Calculated properties

At the r2SCAN level, Pb2MnV6O18 (space group R3) shows a largest atomic spin magnetic moment of 4.400 μB.
At the PBE level, BaCaAsI (space group Pmm2) shows a min. optical phonon freq. at Γ (imag. as negative) of 23.61 1/cm.
According to WC, Ni3In2Sb2 (space group C2/m) (+3% biaxial strain in the (001) plane) has an average DOS within approximately ±0.2 eV of the Fermi level of 0.366 states/eV per atom.
At the PBEsol level, Co3O4 (space group Fd-3m) (-2.25% biaxial strain in the (111) plane, other dimensions held) (remark: not the ground state) shows a largest atomic spin magnetic moment of 2.230 μB and an average in-plane stress (tensile positive) of -13.33 GPa. Measurements on unstrained Co3O4 (Fd-3m) find an ordered moment of 3.25 μB (for Co, 4.2 K, Co2+ site).
At the PET-OMat-S (machine-learned potential) level, C54 TiSi2 (space group Fddd) (at 2.5 GPa) shows an average volume per atom of 14 A^3/atom. In experiments on TiSi2 (Fddd) at ambient pressure, the volume is 14.14 Å³/atom (diffraction).
At the PET-MAD-S 1.6 (machine-learned potential) level, BaCd2PAs (space group P4mm) shows a min. optical phonon freq. at Γ (imag. as negative) of 52.06 1/cm.
At the PBEsol level, In2Ga3P2As3 (space group Imm2) (remark: doubtful: the gap is so narrow that the bands may be inverted) shows a hole effective mass (harmonic mean over directions) of 0.062 m_e.
According to PBE+D3(BJ), Sn2Pt3Se10 (space group P-3m1) has a mass per unit volume of 8.120 g/cm3, a mean NN distance of 2.607 Å, a lattice constant a of 3.798 Å, a unit-cell parameter c of 26.40 Å and a mean bond length between the Sn site and its 6 nearest neighbours of 2.724 Å.
At the PBEsol level, HfCo6Ge3Si3 (space group P-6m2) shows a lattice constant a of 4.914 Å, a unit-cell parameter c of 7.630 Å, a mass per unit volume of 8.680 g/cm3, a mean NN distance of 2.392 Å, a minimum first-shell coordination distance d_min of Co of 2.356 Å and a longest Co bond length in the first coordination shell of 2.560 Å.
At the PET-OMat-S (machine-learned potential) level, Ga4PAs3 (space group I-42m) (-4.5% biaxial strain in the (001) plane) shows a strain energy of 34.34 meV atom⁻¹ and an average in-plane stress (tensile positive) of -5.681 GPa.
At the r2SCAN level, Sr2Zr2Ir4Ga (space group C2/m) (remark: doubtful: it includes the strain energy of another functional's geometry) shows a ΔEf of -0.6 eV atom⁻¹.
According to LDA, SnO (space group P4/nmm) (on the lattice of PbO) has a single-crystal elastic constant C33 of 15.16 GPa, a single-crystal elastic constant C44 of 13.62 GPa and a νH of 0.143.